hafnium manganese arsenide HfMn2As2 (space group I4/mmm) by r²SCAN+SOC → volume 14.7 Å³/atom
tetradymite-type Sb2SeTe2 (space group R-3m) by vdW-DF3-opt2 → volume 30.7 Å³/atom; vs measured: volume 30.32 Å³/atom (302 K, diffraction)